Calculated properties

compound & space group & case & functional & remark & atomic volume [Å^3/atom] & experimental value \\
\hline
Au7AgCuSn3 & Imm2 & - & r²SCAN & - & 18.5 & - \\
Cd3BeS4 & R-3m & - & r²SCAN & - & 18.3 & - \\
Cr$_3$VAl$_4$ & P4/mmm, #123 & - & GGA-PBEsol & - & 13.6 & - \\
BaPdF$_5$ & Immm, #71 & biaxially strained by +1% in the (001) plane & r²SCAN & - & 19.2 & - \\
Zr$_5$Al$_2$C$_3$ & R-3m, #166 & - & r²SCAN & - & 16.6 & - \\
Pd$_2$Cu$_{13}$ & P-1, #2 & - & GGA-PBEsol & - & 11.8 & - \\
ordered MnSe$_{0.5}$Te$_{0.5}$ & Cm, #8 & - & GGA-PBEsol & - & 25.5 & - \\
ordered Cd$_{0.25}$Hg$_{0.75}$S & P-43m, #215 & biaxially strained by -1.5% in the (110) plane & TM & - & 25.4 & - \\
TaMnSe5 & P21/m & spins ferromagnetic & rVV10 & - & 22.5 & - \\
grattarolaite (Fe$_3$PO$_7$) & - & - & GGA-PBEsol & not the ground state & 11.8 & volume = 11.54 Å³/atom (diffraction) \\
Sc$_3$GaO & C2/c, #15 & - & HSE & - & 17.8 & - \\
BaYSe$_2$H & P4/mmm, #123 & - & HSE & - & 26.4 & - \\
RuNi$_3$Rh$_3$Al & R3m, #160 & - & GGA-PBEsol & - & 12.4 & - \\
Sr$_3$ZnBi$_2$O$_9$ & P-3m1, #164 & - & r²SCAN & - & 14.0 & - \\
TaNiGe & P4/nmm, #129 & - & GGA-PBEsol & - & 14.0 & - \\
C$_5$H$_6$N$_2$O$_4$ & P-1, #2 & under 1.5 GPa & rVV10 & - & 8.6 & C5H6N2O4 (P-1) at ambient pressure: volume = 9.88 Å³/atom (293 K, diffraction) \\